Calculated properties

Cd2Hg2ZnS5 (space group Cm) was studied in DFT (PBEsol), where its bulk modulus B equals 64 GPa.
Within HSE03, Ag₄HfMg (space group Cmmm) is found to have a bulk modulus B of 98 GPa.
When SiO2 (alpha-quartz, P3121) at ambient pressure is measured, the bulk modulus is 37.1 GPa (single crystal, ultrasonic). Within DFT (PBEsol), alpha-quartz SiO2 (space group P3221) (at 3 GPa) is found to have a bulk modulus B of 47 GPa.
Within hybrid DFT (HSE06), Al₃PtY₃Si₂ (space group P6̄2m) is found to have a bulk modulus B of 106 GPa.
Within rVV10, Al₂AgCuC₂O₂Cl₈ (space group P1) is found to have a bulk modulus B of 12 GPa.
YAgHfS4 (space group Imma) was studied in PET-OMAD-S+D3(BJ) (machine-learned potential), where its bulk modulus B equals 77 GPa.
PtZn2In (space group I-4m2) was studied in DFT (PBEsol), where its bulk modulus B equals 132 GPa.
BaSiTeO₆ (space group P6̄c2) was studied in SevenNet-l3i5 (machine-learned potential), where its bulk modulus B equals 101 GPa.
Within DFT (PBEsol), ZrRuZn2 (space group P4/mmm) is found to have a bulk modulus B of 151 GPa.
Within Stillinger-Weber (force field), CdHgZnSe3 (space group Cm) is found to have a bulk modulus B of 56 GPa.
Within hybrid DFT (HSE06), B₃AlAsSb₃ (space group P3m1) is found to have a bulk modulus B of 90 GPa.
SnCd₂SeS₃ (space group Cm) was studied in PET-OMat-S (machine-learned potential), where its bulk modulus B equals 25 GPa.
Within DFT (PBEsol), AlGaNiAg (space group P4mm) is found to have a bulk modulus B of 125 GPa.
Within DFT (r2SCAN), Ti2TaW5 (space group C2/m) is found to have a bulk modulus B of 241 GPa.
Within MACE-MPA-0+D3(BJ) (machine-learned potential), Ca₂SrTe₃ (space group P3̄m1) is found to have a bulk modulus B of 38 GPa.
Sn₅In₃Ag₂Au₂ (space group Fmm2) was studied in PET-MAD-S 1.6 (machine-learned potential), where its bulk modulus B equals 61 GPa.
AlInS₂ (space group C2/m) was studied in PET-OMAD-S (machine-learned potential), where its bulk modulus B equals 26 GPa.
Within hybrid DFT (HSE06), Co2FeGa (space group P4/mmm) is found to have a bulk modulus B of 120 GPa.
double perovskite TaScBa₂O₆ was studied in DFT (r2SCAN), where its bulk modulus B equals 164 GPa.
Be₂Si₂BiSb₃ (space group C2) was studied in PET-OMAD-S (machine-learned potential), where its bulk modulus B equals 55 GPa.
Within hybrid DFT (HSE06), Mg2B (space group P-3m1) is found to have a bulk modulus B of 69 GPa.
Within DFT (PBEsol), ZnHg4Se5 (space group I-4m2) is found to have a bulk modulus B of 54 GPa.
Within DFT (PBEsol), RuMoHf₂ (space group P4/mmm) is found to have a bulk modulus B of 193 GPa.
TiTe2Se (space group P21/m) was studied in rVV10, where its bulk modulus B equals 39 GPa.
Pd₂Pt (space group I4/mmm) was studied in DFT (r2SCAN), where its bulk modulus B equals 215 GPa.
Within DFT (r2SCAN), zircon-type TiSiO₄ is found to have a bulk modulus B of 247 GPa.
Ga₄As₃P (space group Cm) was studied in DFT (r2SCAN), where its bulk modulus B equals 76 GPa.
AgY₃Mg₂ (space group P4/mmm) was studied in DFT (PBEsol), where its bulk modulus B equals 51 GPa.
RhLa₂ (space group P3̄m1) was studied in DFT (PBEsol), where its bulk modulus B equals 24 GPa.
YNa₃P₂O₈ (space group C2/m) was studied in DFT (PBEsol), where its bulk modulus B equals 64 GPa.
Al₅InAs₄P₂ (space group P3m1) was studied in DFT (PBEsol), where its bulk modulus B equals 73 GPa.
Al₂InP₂Sb (space group Cm) was studied in PET-OMAD-S (machine-learned potential), where its bulk modulus B equals 65 GPa.